{"compound": "CuLaO₂", "space_group": "P4/mmm", "system": "along: 0 0 1", "method": "r2SCAN", "ideal tensile strength along the c axis [GPa]": 38.5, "critical strain at the ideal tensile strength [%]": 40}
{"compound": "Fe₆TaHf", "space_group": "P6̄m2", "system": "(101̄2) slab", "method": "r2SCAN", "E_surf [J m-2]": 2.7}
{"compound": "KBaMnFeVO₉P", "space_group": "C2/m", "method": "r2SCAN+U", "theoretical density [g/cm³]": 3.89, "E_hull (compound itself excluded from the hull) [meV/atom]": 56}
{"compound": "rock-salt GeSe", "space_group": "Fm-3m", "method": "r2SCAN+rVV10", "bulk modulus [GPa]": 65, "experiment": "GeSe (Pnma): bulk modulus 37.9 GPa"}
{"compound": "Cs2NaLuAl2V8Si14O46", "space_group": "P1", "method": "r2SCAN+U+rVV10", "ΔHf [eV atom⁻¹]": -2.9}
{"compound": "Al₃CO₂", "space_group": "R3̄m", "method": "r2SCAN+rVV10", "volume [Å^3/atom]": 10}
{"compound": "CrGe₂O₆", "space_group": "I4₁md", "method": "r2SCAN+U", "ΔHf [eV atom⁻¹]": -1.9}
{"compound": "NiCrSi₂", "space_group": "R3", "system": "no spin", "method": "r2SCAN", "theoretical density [g/cm³]": 6.05, "cohesive energy Ec [eV atom⁻¹]": 4.64, "D(EF) [per eV per atom]": 0.574}